DFT results

Crystal, Space group, Case, Functional, Mean atomic volume [Å³ per atom], experiment
GeMnO₄, "Cmmm, No. 65", -, DFT-PBE, 9.6, -
MgAgZn2, Fm-3m, -, DFT-PBE, 16.4, -
zinc-blende aluminum phosphide, -, -, PW91, 21.2, -
germanium, "Fm3̄m, No. 225", -, DFT-PBE, 19.7, "Ge (Fd-3m): volume = 22.63 Å³/atom (298 K, diffraction)"
Ge₁₁Sn₅, "Pmm2, No. 25", +1.5% isotropic strain within the (010) plane, MACE-MPA-0 (machine-learned potential), 27.2, -
AlCd₂Ru, "Pm, No. 6", -, MACE-MPA-0 (machine-learned potential), 19.9, -
HoNi₃Rh₃Si₄, "P6̄m2, No. 187", -, DFT-PBE, 13.7, -
low quartz (silica), -, -, Vashishta (force field), 12.6, volume = 12.56 Å³/atom (diffraction)
CoFePt, "Imm2, No. 44", -, EAM (force field), 12.1, -
niobium disulfide, "I4₁/amd, No. 141", -, DFT-PBEsol, 18.5, -
GaGe₂ScTe₅, "P3m1, No. 156", -, rev-vdW-DF2, 27.9, -
Co2Ni3Si10, R-3m, +1.6% biaxial strain in the (0001) plane, MACE-MPA-0 (machine-learned potential), 13.5, -